SevenNet-l3i5 (machine-learned potential) predicts that Pt2Ni2GeSi in P3m1 has a lowest optical-branch frequency at the BZ center (negative for an imaginary mode) of 73.51 1/cm. PBEsol predicts that Al3P2Sb in Imm2 has a mean atomic volume of 23.0 Å3/atom. PBEsol gives a (110) slab of Ru2Pt2NiAl5 in P4mm (thickness t = 4.4 Å) an electronic density of states near the Fermi level (within about 0.2 eV) of 0.833 states/eV per atom. PBE gives SiGe in Pm a mean atomic volume of 22.0 Å3/atom. LDA gives Sn-site Bi in SnGeSb2 in I-42d (25% Bi doping) (remark: doubtful: the k-mesh, or the interpolation on it, may be too coarse) an electronic density of states near the Fermi level (within about 0.4 eV) of 0.484 states/eV per atom. PBEsol gives the neutral P vacancy in CuAu-ordered Ga2PAs (32-atom supercell, elemental reference states) a formation energy E_f of 3.47 eV. PBE predicts that Te substituting for I (site 2 of 2) in tetragonal CsAuI3 in I4/mmm (8.33% Te) (remark: doubtful) has a mean dopant–nearest-neighbour distance of 2.751 angstrom. HSE06@PBE predicts that Mg3Zn2O5 in C2/m has a calculated widest gap in the density of states around EF of 4.434 eV and a calculated electronic gap between occupied and empty levels of 4.434 eV. PBE predicts that Mg6SiGe2 in Immm has a mean atomic volume of 21.8 Å3/atom. PBEsol predicts that a neutral native Cl interstitial in BaSrCl4 in P4/mmm (24-atom supercell) has a max. displacement of host atoms of 0.121 angstrom. PBEsol predicts that YAgO2 in P63/mmc has a cell parameter a of 3.488 angstrom and a lattice parameter c of 12.25 angstrom. HSEsol predicts that a (100) slab of In2AsSb in Pmn21 (thickness t = 9.1 Å) has a calculated minimum vertical band gap of 1.271 eV. In the lab, InAs0.50Sb0.50 (alloy, zinc blende, F-43m) shows a band gap of 0.11 eV (film, 5 K, magneto-infrared transmission). SevenNet-0 (machine-learned potential) gives Si-site Ge in PdSi in P213 (substitution level 1/16) a ΔE_sub of 0.01 eV. PBEsol gives the (100) surface of orthorhombic PtSi in Pnma (11.2 Å film) an electronic density of states near the Fermi level (within about 0.2 eV) of 0.274 states/eV per atom. r2SCAN predicts that N-site O (site 2 of 4) in Ti8N5 in P-4m2 (substitution level 1/10) has an electronic density of states near the Fermi level (within about 0.4 eV) of 0.570 states/eV per atom. PET-OMat-S (machine-learned potential) gives wurtzite ZnS in P63mc a mean atomic volume of 20.2 Å3/atom. When it is measured, the volume is 19.81 Å³/atom (diffraction).